Simulation summary

When In2NP (P3m1) ((10-10) biaxial strain, ε = +0.8%) is calculated with PET-OMat-S (machine-learned potential), the E_strained − E_unstrained is 1.087 meV atom⁻¹ and the average in-plane stress (σ_xx + σ_yy)/2 (tensile > 0) is 1.067 GPa. We ran PET-OMat-S (machine-learned potential) on Hf2Ti7 (Amm2) (+2% strain applied along the [100] axis) and found that its volume per atom is 18.6 Å^3/atom. We ran rev-vdW-DF2 on FeVN2Cl2 (P-6m2) (-2% strain applied along the [1-100] axis) and found that its volume per atom is 15.2 Å^3/atom. We ran DFT-PBE on Ti2CdSi (Pmmm) (shear strain of +1.8% between the [010] and [100] directions) and found that its D(E) averaged from about 0.2 eV below to about 0.2 eV above E_F is 0.902 states/eV per atom, its average v_F is 2.424 10⁵ m/s, its E_strained − E_unstrained is 1.268 meV atom⁻¹ and its shear component of the stress tensor is 1.337 GPa. We ran RPBE on CaSO4 (F-43m) (under uniaxial strain of +2% in the [111] direction, other dimensions fixed) and found that its lowest optical phonon frequency at Γ (imaginary shown as negative) is 26.54 1/cm, its average high-frequency dielectric constant is 1.818, its long-wavelength index of refraction (isotropic average) is 1.348 and its optical anisotropy Δn (n_e − n_o) is 0.002. Experimentally, unstrained CaSO4 (anhydrite) has a refractive index of 1.576 (at 589 nm, anisotropic crystal). Experimentally, unstrained CaSO4 (anhydrite, Cmcm) has an electronic permittivity of 2.5 (polycrystal, optical frequencies) and a size of the birefringence of 0.044 (single crystal, average value for the natural mineral). We ran PET-MAD-S 1.6 (machine-learned potential) on InAl3P2As2 (R3m) ((0001) biaxial strain, ε = -0.75%) and found that its volume per atom is 22.7 Å^3/atom. We ran HSE06@PBE on ordered Sn0.75Ge0.25Se2 (P2/m) (remark: doubtful) and found that its computed minimum vertical band gap is 0.921 eV. We ran DFT-PBEsol on ScY2N3 (P-3m1) (with the lattice vectors of GdY2N3) and found that its K_0 is 121 GPa. When TlMnBO3 (P63/mmc) is calculated with PBE+U, the total magnetic moment per atom is 0.00 μ_B/atom. When TaW5N6 (P-6m2) is calculated with vdW-DF-cx, the D(E) averaged from about 0.4 eV below to about 0.4 eV above E_F is 0.466 states/eV per atom. When ordered Sn0.5Ge0.5Se (Pmc21) (-3% strain applied along the [100] axis) is calculated with rVV10 (remark: without LO-TO splitting), the highest-frequency Γ mode without LO–TO splitting is 205 1/cm. When SrCaTi2O6 (I-42m) (+0.5% strain applied along the [110] axis) is calculated with rigid-ion Morse (force field), the volume per atom is 11.7 Å^3/atom. We ran MACE-MPA-0 (machine-learned potential) on PbMg3S4 (R3m) and found that its elastic stiffness c11 is 55.96 GPa, its elastic stiffness c12 is 45.64 GPa, its elastic stiffness c13 is 29.96 GPa, its elastic stiffness c33 is 82.87 GPa and its elastic stiffness c44 is -20.97 GPa. We ran DFT-PBEsol on IrSb3 (Im-3) and found that its K_0 is 109 GPa. Measurements on it find a bulk modulus of 105 GPa (skutterudite, powder, 298 K, Birch fit below 10 GPa, B0' fixed at 6, high-pressure XRD). We ran GW (G0W0@PBE) on anduoite (RuAs2) (-0.75% strain applied along the [010] axis) and found that its computed VBM–CBM gap is 0.82 eV. Measurements on unstrained RuAs2 (Pnnm) find a band gap of 0.8 eV (powder, 300 K, optical reflectance). When Sc4GeAlC2 (P-6m2) (+1.5% strain applied along the [0001] axis) is calculated with DFT-PBE, the cell parameter a is 3.296 Å, the c is 14.78 Å, the ρ is 3.624 g cm⁻³, the average distance from each atom to its closest neighbor is 2.481 Å, the shortest bond length from Sc to its first coordination sphere is 2.274 Å and the longest Sc bond length in the first coordination shell is 2.275 Å. When antiperovskite Ca3PbO (-1% strain applied along the [110] axis) is calculated with MACE-MPA-0 (machine-learned potential), the E_strained − E_unstrained is 0.752 meV atom⁻¹ and the uniaxial stress (tension positive) is -1.027 GPa. We ran MACE-MPA-0+D3(BJ) (machine-learned potential) on Ga4Al2P3Sb3 (P-4m2) (P-4m2-ordered, unlike-pair fraction 22%) and found that its energy per atom referenced to the P-4m2-ordered phase with 44% unlike pairs is 0.606 meV atom⁻¹. When Li4SrSe2Br2 (P4/mmm) (+1.5% uniaxial strain along [110], other dimensions held) is calculated with DFT-PBE, the average distance from each atom to its closest neighbor is 2.655 Å, the shortest bond length from Br to its first coordination sphere is 2.888 Å and the longest Br bond length in the first coordination shell is 3.269 Å. When WMoS2Se2 (P3m1) (-1% uniaxial strain along [11-20]) is calculated with PET-OMAD-S+D3(BJ) (machine-learned potential), the volume per atom is 17.4 Å^3/atom. When Cd3GaN (Pm-3m) is calculated with DFT-PBEsol, the K_0 is 74 GPa. We ran DFT-PBE on HgPb (R-3m) and found that its D(E) averaged from about 0.2 eV below to about 0.2 eV above E_F is 0.470 states/eV per atom and its average v_F is 9.782 10⁵ m/s. When HfZrO4 (P-4m2) (+1.6% biaxial strain in the (110) plane, other dimensions held) is calculated with DFT-PBEsol, the E_strained − E_unstrained is 7.272 meV atom⁻¹ and the average in-plane stress (σ_xx + σ_yy)/2 (tensile > 0) is 6.892 GPa. We ran DFT-PBEsol on Fe3Pt2Co3 (P-4m2) ((001) biaxial strain, ε = -0.5%) and found that its D(E) averaged from about 0.2 eV below to about 0.2 eV above E_F is 0.986 states/eV per atom, its spin polarization near the Fermi level is -56.60 % and its largest atomic spin magnetic moment is 2.703 μ_B. When ZrCoSi2 (Pmn21) is calculated with PET-OMat-S (machine-learned potential), the volume per atom is 14.3 Å^3/atom. When Ba2ZrNbO6 (Fm-3m) is calculated with DFT-PBE, the ρ is 6.338 g cm⁻³, the average distance from each atom to its closest neighbor is 2.235 Å, the cell parameter a is 8.346 Å and the shortest Nb–X distance (X any atom) is 2.046 Å. We ran SCAN on K3TaO8 (I-42m) (-0.8% biaxial strain in the (001) plane) and found that its conduction-band effective mass is 1.53 m_0. When ordered In0.5Ga0.5N (P-4m2) ((001) biaxial strain, ε = -3%) is calculated with SevenNet-0 (machine-learned potential), the volume per atom is 13.4 Å^3/atom. When KTcO4 (I41/a) (at 3 GPa) is calculated with BLYP, the conduction-band effective mass is 2.46 m_0. We ran PET-OMat-S (machine-learned potential) on CdZn5S5Se (P3m1) and found that its K_0 is 63 GPa. When ZrGeO4 (Cmmm) is calculated with DFT-PBE, the conduction-band effective mass is 0.35 m_0. When a sheet of WSe2 (ε_biax = -1% in plane) is calculated with DFT-PBE, the E_strained − E_unstrained is 3.328 meV atom⁻¹ and the mean normal membrane stress (tension positive) is -1.487 N/m.